DFT results

Calculations on Cs3RbCl4 in Im-3m with PET-MAD-S 1.6 (machine-learned potential) yield a polycrystalline P-wave velocity of 2.996 km/s, a polycrystalline shear wave velocity of 1.819 km/s and an elastic Debye temperature θ_D of 183.9 K.

Calculations on Cu₇Nb in No. 225 with MACE-MPA-0 (machine-learned potential) yield a polycrystalline P-wave velocity of 4.779 km/s, a polycrystalline shear wave velocity of 2.265 km/s and an elastic Debye temperature θ_D of 321.9 K.

Calculations on MoTa₂Ti in No. 225 with DFT (PBEsol) yield a polycrystalline P-wave velocity of 4.733 km/s, a polycrystalline shear wave velocity of 2.217 km/s and an elastic Debye temperature θ_D of 291.8 K.

Calculations on Fe₂GaTi in No. 225 with SevenNet-0 (machine-learned potential) (remark: doubtful: the cell is unstable against strain in DFT) yield a polycrystalline P-wave velocity of 5.465 km/s, a polycrystalline shear wave velocity of 2.397 km/s and an elastic Debye temperature θ_D of 348.6 K.

With PET-OMat-S (machine-learned potential), we obtain for AgCdCr₄Se₈ in No. 216 a polycrystalline P-wave velocity of 4.054 km/s, a polycrystalline shear wave velocity of 1.936 km/s and an elastic Debye temperature θ_D of 229.9 K.

Calculations on Ir₇W in No. 225 with PET-OMat-S (machine-learned potential) yield a polycrystalline P-wave velocity of 5.330 km/s, a polycrystalline shear wave velocity of 3.063 km/s and an elastic Debye temperature θ_D of 413.9 K.

Calculations on Na6PO5Br in F-43m with MACE-MPA-0 (machine-learned potential) yield a polycrystalline P-wave velocity of 5.213 km/s, a polycrystalline shear wave velocity of 2.703 km/s and an elastic Debye temperature θ_D of 353.2 K.

Calculations on EuC2 in C2/c with DFT (PBEsol) yield a polycrystalline P-wave velocity of 4.128 km/s, a polycrystalline shear wave velocity of 2.354 km/s and an elastic Debye temperature θ_D of 311.6 K.

With r2SCAN meta-GGA, we obtain for MgMnNb₆ in No. 200 (with the lattice vectors of Nb₆MnAl) a polycrystalline P-wave velocity of 5.715 km/s, a polycrystalline shear wave velocity of 2.639 km/s and an elastic Debye temperature θ_D of 345.7 K.

With r2SCAN meta-GGA, we obtain for CrGa₂Ir₂NiTi₂ in No. 115 (remark: doubtful) a polycrystalline P-wave velocity of 5.021 km/s, a polycrystalline shear wave velocity of 2.340 km/s and an elastic Debye temperature θ_D of 327.3 K.

Calculations on Au₇Nb in No. 225 with PET-OMat-S (machine-learned potential) yield a polycrystalline P-wave velocity of 3.120 km/s, a polycrystalline shear wave velocity of 0.976 km/s and an elastic Debye temperature θ_D of 126.3 K.

With EAM (force field), we obtain for B2 TiCo in Pm-3m a polycrystalline P-wave velocity of 5.199 km/s, a polycrystalline shear wave velocity of 2.190 km/s and an elastic Debye temperature θ_D of 304.6 K. Experimentally, it has a Debye temperature of 400 K (from elastic constants, quoted from Siethoff).

With PET-OMat-S (machine-learned potential), we obtain for Lu₂NiS₄ in No. 227 (remark: not the ground state) a polycrystalline P-wave velocity of 3.816 km/s, a polycrystalline shear wave velocity of 1.641 km/s and an elastic Debye temperature θ_D of 196.8 K.

With PET-OMat-S (machine-learned potential), we obtain for SbTa in No. 198 (with the lattice vectors of ScSb) a polycrystalline P-wave velocity of 2.642 km/s, a polycrystalline shear wave velocity of 0.932 km/s and an elastic Debye temperature θ_D of 109.9 K.

Calculations on MgBe3Te4 in P-43m with PET-OMat-S (machine-learned potential) yield a polycrystalline P-wave velocity of 4.229 km/s, a polycrystalline shear wave velocity of 2.361 km/s and an elastic Debye temperature θ_D of 265.6 K.

Calculations on Ni₄Rh in No. 139 with DFT (PBEsol) yield a polycrystalline P-wave velocity of 6.127 km/s, a polycrystalline shear wave velocity of 3.300 km/s and an elastic Debye temperature θ_D of 491.1 K.

With DFT (PBEsol), we obtain for FeMnSn in No. 62 a polycrystalline P-wave velocity of 4.780 km/s, a polycrystalline shear wave velocity of 2.376 km/s and an elastic Debye temperature θ_D of 325.6 K.

Calculations on AgCuNi₄ in No. 38 with DFT (PBEsol) yield a polycrystalline P-wave velocity of 5.213 km/s, a polycrystalline shear wave velocity of 2.436 km/s and an elastic Debye temperature θ_D of 360.4 K.

Calculations on TaPd12 in Im-3 with PET-OMat-S (machine-learned potential) yield a polycrystalline P-wave velocity of 4.211 km/s, a polycrystalline shear wave velocity of 1.792 km/s and an elastic Debye temperature θ_D of 239.2 K.

Calculations on ceria (CeO₂) in No. 225 with PET-OMat-S (machine-learned potential) yield a polycrystalline P-wave velocity of 6.187 km/s, a polycrystalline shear wave velocity of 3.181 km/s and an elastic Debye temperature θ_D of 444.4 K. As measured, CeO2 (Fm-3m) has a longitudinal speed of sound of 6.357 km/s (cubic fluorite, ceramic, ultrasonic time of flight in Paris-Edinburgh press), a transverse speed of sound of 3.39 km/s (cubic fluorite, ceramic, ultrasonic time of flight in Paris-Edinburgh press) and a Debye temperature of 455 K (polycrystal, calorimetric, T^3 term of the heat capacity below 10 K).

Calculations on CdLa₂S₄ in No. 227 with SevenNet-0 (machine-learned potential) yield a polycrystalline P-wave velocity of 4.167 km/s, a polycrystalline shear wave velocity of 2.084 km/s and an elastic Debye temperature θ_D of 225.4 K.

With DFT (PBEsol), we obtain for AlNi₅ in No. 59 a polycrystalline P-wave velocity of 6.383 km/s, a polycrystalline shear wave velocity of 3.358 km/s and an elastic Debye temperature θ_D of 507.1 K.

Calculations on HfSb in No. 198 with PET-OMat-S (machine-learned potential) yield a polycrystalline P-wave velocity of 3.852 km/s, a polycrystalline shear wave velocity of 1.984 km/s and an elastic Debye temperature θ_D of 234.9 K.

Calculations on LiPtSn in No. 216 with MACE-MPA-0 (machine-learned potential) yield a polycrystalline P-wave velocity of 3.055 km/s, a polycrystalline shear wave velocity of 1.203 km/s and an elastic Debye temperature θ_D of 148.8 K.

Calculations on ZrFeCo4 in F-43m with EAM (force field) yield a polycrystalline P-wave velocity of 5.865 km/s, a polycrystalline shear wave velocity of 2.920 km/s and an elastic Debye temperature θ_D of 419.8 K.

With r2SCAN meta-GGA, we obtain for Fe₃Ni₇PdPt in No. 47 a polycrystalline P-wave velocity of 5.742 km/s, a polycrystalline shear wave velocity of 3.078 km/s and an elastic Debye temperature θ_D of 450.1 K.

With DFT (PBEsol), we obtain for CrCuFe₂ in No. 139 (remark: doubtful) a polycrystalline P-wave velocity of 6.208 km/s, a polycrystalline shear wave velocity of 3.490 km/s and an elastic Debye temperature θ_D of 520.3 K.

Calculations on Ga₃InP₂Sb₂ in No. 119 with PET-OMat-S (machine-learned potential) yield a polycrystalline P-wave velocity of 4.290 km/s, a polycrystalline shear wave velocity of 2.417 km/s and an elastic Debye temperature θ_D of 267.5 K.

Calculations on CuF₃Tl in No. 221 with DFT (PBEsol) (remark: doubtful) yield a polycrystalline P-wave velocity of 3.983 km/s, a polycrystalline shear wave velocity of 1.902 km/s and an elastic Debye temperature θ_D of 267.6 K.

With MACE-MPA-0 (machine-learned potential), we obtain for Hf₇Te in No. 225 a polycrystalline P-wave velocity of 3.368 km/s, a polycrystalline shear wave velocity of 1.585 km/s and an elastic Debye temperature θ_D of 190.3 K.

With PET-MAD-S 1.6 (machine-learned potential), we obtain for B1 titanium carbide a polycrystalline P-wave velocity of 9.994 km/s, a polycrystalline shear wave velocity of 6.053 km/s and an elastic Debye temperature θ_D of 916.9 K. As measured, it has a longitudinal speed of sound of 10.09 km/s (ceramic, 96% dense, pulse-echo ultrasonic), a transverse speed of sound of 6.1 km/s (ceramic, 96% dense, pulse-echo ultrasonic) and a Debye temperature of 923 K.

With HSE06 hybrid DFT, we obtain for CaMg in No. 221 a polycrystalline P-wave velocity of 5.201 km/s, a polycrystalline shear wave velocity of 2.981 km/s and an elastic Debye temperature θ_D of 311.7 K.